Computed values

At the HSE06 level, Ga2Ru2Ca3Sr (#8) (applied [010]–[100] shear of +2.25%) shows an electronic DOS in a window of about ±0.4 eV centered on the Fermi energy of 0.552 states/eV per atom, an elastic strain energy of 0.723 meV atom⁻¹ and a shear stress τ of 0.354 GPa.
According to r²SCAN+rVV10+SOC, C15Bi2O15W3 (#2) (under an applied pressure of 1 GPa) (remark: doubtful: the cell isn't fully relaxed) has a calculated minimum direct band gap of 1.857 eV.
According to PET-MAD-S 1.6 (machine-learned potential), ZnZrMg (#129) (remark: doubtful: it relaxed to a cell whose proportions differ from the given one's by over 8%) has a bulk modulus of 64 GPa.
At the HSE06 level, Pb3ZnLa5 (#193) (-1.6% equibiaxial strain in (0001)) shows a calculated bandgap of 0.00 eV.
According to r²SCAN+rVV10, IrRh4Mo3 (#35) has a formation energy of -0.13 eV/atom.
According to r²SCAN+rVV10, ReWZr2S8 (#25) (applied [100]–[001] shear of +1.5%) has an electronic DOS in a window of about ±0.4 eV centered on the Fermi energy of 0.357 states/eV per atom, an elastic strain energy of 0.617 meV atom⁻¹ and a shear stress τ of 0.678 GPa.
At the MACE-MPA-0 (machine-learned potential) level, Ni3IrZr3Si5 (#160) shows a mean atomic volume of 16.4 Å³ per atom.
At the rev-vdW-DF2 level, ZnGa2GeO6 (P-3m1) shows a bulk modulus of 82 GPa.
At the HSE06 level, Zn2Hg3S5 (#160) (+1% equibiaxial strain in (11-20)) shows a c-axis length of 50.54 Å, a density of 6.235 g/cm^3, an average nearest-neighbor distance of 2.455 Å, a minimum first-shell coordination distance d_min of S of 2.346 Å, a distance from sulfur to the furthest atom in its first coordination sphere of 2.552 Å and a strain perpendicular to the (11-20) plane of -0.901 %.
According to MACE-MPA-0 (machine-learned potential), In2CdGeP4 (#121) has a mean atomic volume of 24.9 Å³ per atom.
According to SevenNet-0+D3(BJ) (machine-learned potential), Cd4ZnHgSe6 (P1) has a wavenumber of the lowest-lying optical phonon at the Brillouin zone centre (negative if imaginary) of 27.05 cm^-1.
According to PBEsol, TiZrHf6N2 (#123) has a bulk modulus of 158 GPa.
According to PBEsol, AlZnBa2 (#44) (-2.25% equibiaxial strain in (100)) has a mean in-plane stress σ∥ (positive = tensile) of -1.564 GPa.
At the B3LYP level, ZnPb2MgTe4 (#25) (constrained to the MgCd2ZnTe4 lattice) (remark: doubtful: the cells may differ in a second way, such as a distortion that only some of them made, so their differences needn't come from the stated change) shows a calculated bandgap of 0.94 eV.
As measured, unstrained AgTi (P4/mmm) has a volume of 17.17 Å³/atom (diffraction). At the HSE06 level, B11 AgTi (-1.6% [110] uniaxial strain) shows a mean atomic volume of 17.2 Å³ per atom.
According to r2SCAN, GaAlNa4F10 (#12) (applied [100]–[010] shear of +1.8%) has a calculated bandgap of 6.70 eV.